First-principles data

- CoC2N2S2 (C2/m): r2SCAN+rVV10 lattice parameter a 10.53 Å, lattice parameter b 3.683 Å, unit-cell edge length c 6.030 Å, mass density 2.577 g/cm^3, average nearest-neighbor distance ⟨dNN⟩ 1.417 Å, angle between the a and c axes of the conventional cell 105.1 deg; vs lab value: a = 10.612, b = 3.709, c = 6.14 Å (1.5 K, neutron powder diffraction, on the paper's own axes), density = 1.955 g/cm³
- Mg8In (I4/mmm): r2SCAN lattice parameter a 9.480 Å, unit-cell edge length c 4.483 Å, mass density 2.549 g/cm^3, average nearest-neighbor distance ⟨dNN⟩ 3.143 Å
- SrNiCu2 (R-3m, no. 166): r2SCAN lattice parameter a 4.121 Å, unit-cell edge length c 15.53 Å, mass density 5.964 g/cm^3, average nearest-neighbor distance ⟨dNN⟩ 2.534 Å
- MgInAlO4 (R3m, no. 160), uniaxial strain ∥ [0001]: +3%: r2SCAN lattice parameter a 3.253 Å, unit-cell edge length c 25.86 Å, mass density 4.838 g/cm^3, average nearest-neighbor distance ⟨dNN⟩ 1.957 Å, minimum first-shell coordination distance d_min of Al 1.878 Å, largest Al–ligand distance in the first coordination shell 1.892 Å
- CaYRh2 (P4/mmm, no. 123): r2SCAN lattice parameter a 3.399 Å, unit-cell edge length c 6.872 Å, mass density 7.004 g/cm^3, average nearest-neighbor distance ⟨dNN⟩ 2.924 Å
- Nb2W3C2N3 (P-6m2, no. 187): r2SCAN lattice parameter a 2.928 Å, unit-cell edge length c 14.29 Å, mass density 12.57 g/cm^3, average nearest-neighbor distance ⟨dNN⟩ 2.180 Å
- AgSbF6 (R-3, no. 148), under 6 GPa pressure: PBEsol lattice parameter a 5.051 Å, unit-cell edge length c 14.31 Å, mass density 5.415 g/cm^3, average nearest-neighbor distance ⟨dNN⟩ 1.958 Å, minimum first-shell coordination distance d_min of F 1.900 Å, largest F–ligand distance in the first coordination shell 1.900 Å; vs lab value: AgSbF6 (KSbF6 type, cubic, Ia-3) at ambient pressure: density = 4.75 g/cm³ (pycnometry)
- Cu4Si (I4/m): r2SCAN lattice parameter a 5.616 Å, unit-cell edge length c 3.667 Å, mass density 8.104 g/cm^3, average nearest-neighbor distance ⟨dNN⟩ 2.469 Å, minimum first-shell coordination distance d_min of Cu 2.469 Å, largest Cu–ligand distance in the first coordination shell 2.567 Å; vs lab value: Cu4Si (phase not stated): density = 7.53 g/cm³
- Mg3STe2 (P-3m1): HSE06 lattice parameter a 4.025 Å, unit-cell edge length c 9.874 Å, mass density 4.317 g/cm^3, average nearest-neighbor distance ⟨dNN⟩ 2.818 Å, minimum first-shell coordination distance d_min of Te 2.910 Å, largest Te–ligand distance in the first coordination shell 2.915 Å
- Mg2ZrN2 (P-3m1, no. 164): r2SCAN lattice parameter a 3.197 Å, unit-cell edge length c 7.730 Å, mass density 4.074 g/cm^3, average nearest-neighbor distance ⟨dNN⟩ 2.238 Å
- Mg3TaIr4 (P4/mmm): r2SCAN lattice parameter a 4.387 Å, unit-cell edge length c 6.230 Å, mass density 14.17 g/cm^3, average nearest-neighbor distance ⟨dNN⟩ 2.685 Å
- Y3Rh2Ag (P4/mmm, no. 123), (001) plane strained biaxially by -0.75%: PBEsol lattice parameter a 3.386 Å, unit-cell edge length c 10.70 Å, mass density 7.854 g/cm^3, average nearest-neighbor distance ⟨dNN⟩ 2.949 Å, minimum first-shell coordination distance d_min of Y 2.911 Å, largest Y–ligand distance in the first coordination shell 3.386 Å
- MgCd3Hg2S6 (P3m1, no. 156), uniaxial strain ∥ [11-20]: -0.8%: HSE06 lattice parameter a 4.158 Å, unit-cell edge length c 20.26 Å, mass density 5.259 g/cm^3, average nearest-neighbor distance ⟨dNN⟩ 2.525 Å, minimum first-shell coordination distance d_min of Mg 2.454 Å, largest Mg–ligand distance in the first coordination shell 2.498 Å
- full-Heusler VCo2Ga: r2SCAN lattice parameter a 5.718 Å, mass density 8.475 g/cm^3, average nearest-neighbor distance ⟨dNN⟩ 2.476 Å, mean interatomic distance between gallium and its 8 nearest neighbouring atoms 2.476 Å; vs lab value: a = 5.779 Å (Heusler)
- BaIrRhB2 (F222): r2SCAN lattice parameter a 5.543 Å, lattice parameter b 5.544 Å, unit-cell edge length c 11.46 Å, mass density 8.563 g/cm^3, average nearest-neighbor distance ⟨dNN⟩ 2.380 Å, mean interatomic distance between rhodium and its 4 nearest neighbouring atoms 2.108 Å
- GaBiSe2 (C2/m): r2SCAN lattice parameter a 7.289 Å, lattice parameter b 4.209 Å, unit-cell edge length c 7.255 Å, mass density 6.916 g/cm^3, average nearest-neighbor distance ⟨dNN⟩ 2.967 Å, mean interatomic distance between selenium and its 6 nearest neighbouring atoms 2.970 Å
- NbNiSn (F-43m, no. 216): r2SCAN lattice parameter a 5.974 Å, mass density 8.423 g/cm^3, average nearest-neighbor distance ⟨dNN⟩ 2.587 Å, minimum first-shell coordination distance d_min of Sn 2.587 Å, largest Sn–ligand distance in the first coordination shell 2.587 Å
- Rb2HOBr (P21/m, no. 11), uniaxial strain ∥ [001]: +0.5%: r2SCAN lattice parameter a 6.960 Å, lattice parameter b 4.463 Å, unit-cell edge length c 8.971 Å, mass density 3.363 g/cm^3, average nearest-neighbor distance ⟨dNN⟩ 2.141 Å, minimum first-shell coordination distance d_min of Br 3.178 Å; vs lab value: Rb2HOBr (P21/m): a = 6.918, b = 4.483, c = 8.85 Å (single crystal, single-crystal X-ray diffraction, on the paper's own axes)
- LaNi4Ge (Cmmm, no. 65): r2SCAN lattice parameter a 5.172 Å, lattice parameter b 8.408 Å, unit-cell edge length c 4.013 Å, mass density 8.493 g/cm^3, average nearest-neighbor distance ⟨dNN⟩ 2.513 Å, mean interatomic distance between germanium and its 8 nearest neighbouring atoms 2.456 Å
- Ti3InO (Pm-3m): PBEsol lattice parameter a 4.154 Å, mass density 6.359 g/cm^3, average nearest-neighbor distance ⟨dNN⟩ 2.249 Å, mean interatomic distance between oxygen and its 6 nearest neighbouring atoms 2.077 Å
- SnPt2Se6 (P-3m1, no. 164), (0001) plane strained biaxially by +1%: r2SCAN+D3(BJ) lattice parameter a 3.794 Å, unit-cell edge length c 16.50 Å, mass density 7.936 g/cm^3, average nearest-neighbor distance ⟨dNN⟩ 2.586 Å, minimum first-shell coordination distance d_min of Se 2.524 Å, largest Se–ligand distance in the first coordination shell 2.705 Å
- NiMoO3 (R-3, no. 148), (0001) plane strained biaxially by +1%: r2SCAN lattice parameter a 4.914 Å, unit-cell edge length c 14.74 Å, mass density 6.550 g/cm^3, average nearest-neighbor distance ⟨dNN⟩ 1.968 Å, minimum first-shell coordination distance d_min of Ni 1.960 Å, largest Ni–ligand distance in the first coordination shell 2.124 Å
- wurtzite GaAs, (11-20) plane strained biaxially by -1.5%: r2SCAN lattice parameter a 3.957 Å, unit-cell edge length c 6.490 Å, mass density 5.394 g/cm^3, average nearest-neighbor distance ⟨dNN⟩ 2.428 Å, minimum first-shell coordination distance d_min of As 2.428 Å, largest As–ligand distance in the first coordination shell 2.442 Å; vs lab value: unstrained GaAs (F-43m): density = 5.32 g/cm³ (semi-insulating); unstrained GaAs (P63mc): a = 3.989, c = 6.564 Å (powder)
- CoNiCuSn2 (P3m1), +1% biaxial strain in the (11-20) plane: r2SCAN lattice parameter a 4.198 Å, unit-cell edge length c 5.199 Å, mass density 8.841 g/cm^3, average nearest-neighbor distance ⟨dNN⟩ 2.524 Å, minimum first-shell coordination distance d_min of Cu 2.590 Å, largest Cu–ligand distance in the first coordination shell 2.938 Å